{"compound": "Ni-Cu compound NiCu", "space_group": "P4/nmm, no. 129", "system": "(001) face, film thickness 21.1 Å", "method": "WC", "remark": "doubtful: it includes the strain energy of another functional's geometry", "specific surface energy [J/m2]": 1.92}
{"compound": "IrWO5 (iridium tungsten oxide)", "space_group": "Amm2, no. 38", "system": "(010) face, film thickness 7.8 Å", "method": "PBEsol", "calculated band gap Eg [eV]": 0.00}
{"compound": "Pb2CaWO6 (lead calcium tungsten oxide)", "space_group": "I4/m, no. 87", "method": "vdW-DF2", "directionally averaged hole effective mass (harmonic mean) [m0]": 1.138}
{"compound": "Ti-Sn compound Ti2Sn", "space_group": "P6_3/mmc, no. 194", "system": "(11-20) face, film thickness 7.0 Å", "method": "PET-OMAD-S (machine-learned potential)", "specific surface energy [J/m2]": 1.49}
{"compound": "In2Ga2Te3S", "space_group": "R3m, no. 160", "method": "PBE+D3(BJ)", "K0 [GPa]": 27}
{"compound": "zinc-blende CdSe", "space_group": "F-43m", "system": "(110) surface, 13.2 Å film", "method": "revPBE", "remark": "doubtful: it includes the strain energy of another functional's geometry", "specific surface energy [J/m2]": 0.20}
{"compound": "Pb4CdSnTe6 (lead cadmium tin telluride)", "space_group": "P-3m1, no. 164", "system": "Ag on the Pb site (site 2 of 2), 1 out of 12", "method": "LDA", "remark": "doubtful: it includes the strain energy of another functional's geometry", "substitutional energy [eV]": 1.17}
{"compound": "FeB (iron monoboride)", "space_group": "Cmcm, no. 63", "system": "(001) face, film thickness 5.9 Å", "method": "PET-OMat-S (machine-learned potential)", "specific surface energy [J/m2]": 3.03}
{"compound": "BaPbSO5", "space_group": "Cm, no. 8", "method": "PBE0@PBE", "calculated band gap Eg [eV]": 5.58}
{"compound": "GeBi2Te4", "space_group": "R-3m, no. 166", "method": "MACE-MPA-0 (machine-learned potential)", "remark": "doubtful: it includes the strain energy of another functional's geometry", "formation energy per atom [eV/atom]": -0.23, "experimental value": "formation enthalpy = -149.8 kJ/mol (powder, 298 K, EMF of concentration cells)"}
{"compound": "FeNiB2", "space_group": "Pmc21", "system": "(010) surface, 11.7 Å film", "method": "PET-OMat-S (machine-learned potential)", "specific surface energy [J/m2]": 2.31}
{"compound": "GaAl5N6 (gallium aluminum nitride)", "space_group": "P31m, no. 157", "system": "Pb on the Al site (site 1 of 2), 1 out of 15", "method": "PBE", "total magnetization of the cell [μ_B]": 0.925, "maximum local spin moment [μ_B]": 0.159}
{"compound": "GaAl3P3As", "space_group": "Pmm2, no. 25", "method": "PBE", "calculated widest gap in the density of states around EF [eV]": 1.444, "calculated energy of the lowest unoccupied state relative to the highest occupied state [eV]": 1.444}
{"compound": "ScAlN2", "space_group": "C2/m", "system": "(010) surface, 7.6 Å film", "method": "PBEsol", "specific surface energy [J/m2]": 2.98}
{"compound": "CSi3(11-20)", "space_group": "R3m, no. 160", "system": "film thickness 10.0 Å", "method": "PBEsol", "nearest-neighbor distance averaged over all atoms [Å]": 2.003, "vertical distance between the film's topmost and bottommost nuclei [Å]": 9.927, "shortest interatomic distance [Å]": 1.833}
{"compound": "anatase hafnia", "system": "Sc on the Hf site, 1 out of 10", "method": "PBEsol", "total magnetization of the cell [μ_B]": 1, "maximum local spin moment [μ_B]": 0.076}